FrSbO3 (R-3); r2SCAN+rVV10; calculated least direct gap: 3.37 eV; calculated band gap with spin-orbit coupling: 3.14 eV; calculated least direct gap with spin-orbit coupling: 3.29 eV
Li2YbTaF8 (I-4); HSE06; calculated least direct gap: 1.54 eV
C18H14Cl2N2Pd (C2/c); HSE06; calculated least direct gap: 3.65 eV; calculated band gap with spin-orbit coupling: 3.55 eV
Ra2Cu2PuS5 (C2/m); HSE06; calculated least direct gap: 1.05 eV
α-Zn3V2O8; GW (G0W0@r2SCAN); calculated least direct gap: 4.77 eV; quasiparticle weight at valence top: 0.75; quasiparticle weight at conduction bottom: 0.73; calculated band gap with spin-orbit coupling: 4.70 eV; calculated least direct gap with spin-orbit coupling: 4.77 eV; vs experiment: band gap 2.96 eV (powder, UV-vis absorption edge with integrating sphere)
CsSm2AgS4 (Cmcm); r2SCAN+rVV10 (remark: 4f levels left out); calculated least direct gap: 1.69 eV
C7H9NO4S (P-1); HSE06; calculated least direct gap: 4.74 eV; calculated band gap with spin-orbit coupling: 4.68 eV
K2TlScBr6 (R3); HSE06; calculated least direct gap: 4.07 eV; calculated band gap with spin-orbit coupling: 3.86 eV; calculated least direct gap with spin-orbit coupling: 3.93 eV
K8As2O (P-1); HSE06; calculated least direct gap: 0.26 eV; calculated band gap with spin-orbit coupling: 0.16 eV; calculated least direct gap with spin-orbit coupling: 0.21 eV
ZrCl4 (Pca2_1); r2SCAN+rVV10; calculated least direct gap: 3.98 eV
NdAlGe2O7 (P21/c); HSE06 (remark: 4f levels left out); calculated least direct gap: 5.66 eV
InGeTaS5 (P-1); r²SCAN; calculated least direct gap: 0.65 eV; calculated band gap with spin-orbit coupling: 0.45 eV
C4H6AuClN2 (P-1); HSE06; calculated least direct gap: 4.42 eV; calculated band gap with spin-orbit coupling: 4.25 eV; calculated least direct gap with spin-orbit coupling: 4.25 eV
Mg3Ga2Se6 (R3); HSE06; calculated least direct gap: 2.39 eV; calculated band gap with spin-orbit coupling: 2.34 eV
U2Ta6O19 (Cmcm); HSE06; calculated least direct gap: 2.43 eV
(HCl)(HI) (Cm); HSE06; calculated least direct gap: 5.28 eV; calculated band gap with spin-orbit coupling: 4.77 eV; calculated least direct gap with spin-orbit coupling: 5.12 eV